Simulation summary

PET-MAD-S 1.6 (machine-learned potential) gives ThPt2Si2 in I4/mmm (-1.2% biaxial strain in the (100) plane) a volume of 17 Å³/atom.

PBE gives PbOsAs2 in R3m, #160 (at a pressure of 4 GPa) a volume of 26 Å³/atom.

PBE+D3(BJ) predicts that BeGeS3 in R3m, #160 has a volume of 19 Å³/atom.

PBE gives Ag2CO3 in P-1 a volume of 15 Å³/atom. Experimentally, Ag2CO3 (P21/m) has a volume of 12.57 Å³/atom (diffraction).

PET-OMat-S (machine-learned potential) gives ordered Sc0.5In0.5N in R-3m, #166 (-2.4% equibiaxial strain in (0001)) a volume of 12 Å³/atom.

PBEsol gives Sr2ZrSnO6 in P4/mbm, #127 a volume of 14 Å³/atom.

PBEsol predicts that YAgOS in R3m, #160 has a volume of 17 Å³/atom.

PBEsol gives Co2ZrSi2 in I4/mmm, #139 (+1.5% [001] uniaxial strain) a volume of 13 Å³/atom.

MACE-MPA-0 (machine-learned potential) predicts that B2 PdTi has a volume of 16 Å³/atom. Measurements on it find a volume of 16.08 Å³/atom (diffraction).

PBEsol+U gives ordered Zr0.5Ti0.5Se2 in P-4m2, #115 a volume of 22 Å³/atom. When Zr0.5Ti0.5Se2 (P2/m) is measured, the volume is 23.13 Å³/atom (diffraction).

MACE-MPA-0 (machine-learned potential) gives Cd3Mn2Te5 in R-3m, #166 (+2.25% [11-20] uniaxial strain) (remark: not the ground state) a volume of 28 Å³/atom.

PET-MAD-S 1.6 (machine-learned potential) gives TaNbO5 in Cm a volume of 17 Å³/atom.

PBEsol predicts that PbBaZr2O6 in P4/mmm, #123 (+2% [100] uniaxial strain) has a volume of 15 Å³/atom.

PET-MAD-S 1.6 (machine-learned potential) gives YScAlN3 in Imm2 a volume of 12 Å³/atom.

r2SCAN predicts that B20 RuSi has a volume of 13 Å³/atom.

PET-MAD-S 1.6 (machine-learned potential) predicts that CsCl-type MgPd (+2% [001] uniaxial strain) has a volume of 16 Å³/atom. In experiments on unstrained MgPd (Pm-3m), the volume is 15.19 Å³/atom (diffraction).